{"formula": "GdSbBr6", "sg": "C2", "xc": "r2SCAN+rVV10", "formation energy [eV/atom]": -1.4}
{"formula": "CdGe0.5Si0.5P2", "sg": "I-42d, no. 122", "case": "randomly mixed alloy", "xc": "r2SCAN", "formation energy [eV/atom]": -0.2}
{"formula": "Bi4IrPt", "sg": "P2/m, no. 10", "xc": "r2SCAN+rVV10", "formation energy [eV/atom]": -0.1}
{"formula": "GeRhSr2", "sg": "R3m, no. 160", "xc": "r2SCAN+rVV10", "formation energy [eV/atom]": -0.6}
{"formula": "Y0.75La2.25Ru", "sg": "Pnma", "case": "random alloy", "xc": "r2SCAN", "formation energy [eV/atom]": -0.3}
{"formula": "Zn0.5Fe0.5Cr2O4", "sg": "Fd-3m, no. 227", "case": "randomly mixed alloy", "xc": "r2SCAN+U", "formation energy [eV/atom]": -2.2}
{"formula": "C3N2Zr6", "sg": "C2/m, no. 12", "xc": "r2SCAN", "formation energy [eV/atom]": -1.4}
{"formula": "BeS4Zn3", "sg": "I-42m, no. 121", "xc": "r2SCAN", "formation energy [eV/atom]": -1.0}
{"formula": "HgTe0.743S0.257", "sg": "F-43m, no. 216", "case": "randomly mixed alloy", "xc": "r2SCAN+rVV10", "formation energy [eV/atom]": -0.2}
{"formula": "Zn0.75Cu0.25WO4", "sg": "P2/c, no. 13", "case": "randomly mixed alloy", "xc": "r2SCAN", "formation energy [eV/atom]": -2.0}
{"formula": "Ba3Nb0.5As1.5O8", "sg": "R-3m, no. 166", "case": "randomly mixed alloy", "xc": "r2SCAN", "formation energy [eV/atom]": -2.7}
{"formula": "chalcopyrite AgInTe2", "measured": "formation enthalpy -115 kJ/mol (at 298 K, by electromotive force measurements)", "xc": "r2SCAN+rVV10", "formation energy [eV/atom]": -0.3}
{"formula": "CuGaTe1.5Se0.5", "sg": "I-42d, no. 122", "case": "randomly mixed alloy", "xc": "r2SCAN+rVV10", "formation energy [eV/atom]": -0.4}
{"formula": "Ba0.246Ca0.754O", "sg": "Fm-3m, no. 225", "case": "randomly mixed alloy", "xc": "r2SCAN", "formation energy [eV/atom]": -3.0}
{"formula": "Al1.25Y0.75O3", "sg": "R-3c, no. 167", "case": "randomly mixed alloy", "xc": "r2SCAN", "remark": "The cell didn't keep the structure that is given, since its atoms moved up to 1.3 Å from their sites, so its values are those of a distorted form", "formation energy [eV/atom]": -3.4}
{"formula": "HfSe2.667S0.333", "sg": "P21/m, no. 11", "case": "randomly mixed alloy", "xc": "r2SCAN+rVV10", "formation energy [eV/atom]": -1.2}
{"formula": "Hf0.5Zr0.5C", "sg": "Fm-3m", "case": "random alloy", "xc": "r2SCAN", "formation energy [eV/atom]": -1.0}
{"formula": "GdV0.75Fe0.25O3", "sg": "Pnma, no. 62", "case": "randomly mixed alloy", "xc": "r2SCAN+U", "formation energy [eV/atom]": -3.1}
{"formula": "CaPd2Si2", "sg": "I4/mmm, no. 139", "xc": "r2SCAN", "formation energy [eV/atom]": -0.8}
{"formula": "In0.933Sc0.067N", "sg": "P63mc, no. 186", "case": "randomly mixed alloy", "xc": "r2SCAN", "formation energy [eV/atom]": -0.2}
{"formula": "O4Sn3", "sg": "P21/c, no. 14", "xc": "r2SCAN+rVV10", "formation energy [eV/atom]": -1.6}
{"formula": "F4Ir", "sg": "P21/c, no. 14", "xc": "r2SCAN+rVV10", "formation energy [eV/atom]": -1.6}
{"formula": "BiSb3GeTe7", "sg": "P-3m1, no. 164", "case": "randomly mixed alloy", "xc": "r2SCAN+rVV10", "formation energy [eV/atom]": -0.1}
{"formula": "In0.5Dy1.5O3", "sg": "Ia-3, no. 206", "case": "randomly mixed alloy", "xc": "r2SCAN", "formation energy [eV/atom]": -3.4}
{"formula": "Al3FeC3", "sg": "R-3m, no. 166", "case": "randomly mixed alloy", "xc": "r2SCAN", "formation energy [eV/atom]": 0.1}
{"formula": "Co0.5Rh1.5MnAl", "sg": "Fm-3m, no. 225", "case": "randomly mixed alloy", "xc": "r2SCAN", "formation energy [eV/atom]": -0.7}
{"formula": "In0.25Ga0.75Se", "sg": "P63/mmc", "case": "random alloy", "xc": "r2SCAN+rVV10", "formation energy [eV/atom]": -0.7}
{"formula": "Fe2MoP12", "sg": "Pbcn, no. 60", "xc": "r2SCAN", "formation energy [eV/atom]": -0.4}
{"formula": "Ni0.625Zn0.375O", "sg": "Fm-3m", "case": "random alloy", "xc": "r2SCAN+U", "formation energy [eV/atom]": -1.4}
{"formula": "O5V2", "sg": "C2/m, no. 12", "measured": "O5V2 (Pmmn): formation enthalpy -370.6 kcal/mol (298.15 K)", "xc": "r2SCAN+rVV10", "formation energy [eV/atom]": -2.5}
{"formula": "Ta0.5Fe1.5B", "sg": "I4/mcm, no. 140", "case": "randomly mixed alloy", "xc": "r2SCAN", "formation energy [eV/atom]": -0.2}
{"formula": "Cu3V1.5P0.5O8", "sg": "P-1", "case": "random alloy", "xc": "r2SCAN", "formation energy [eV/atom]": -1.7}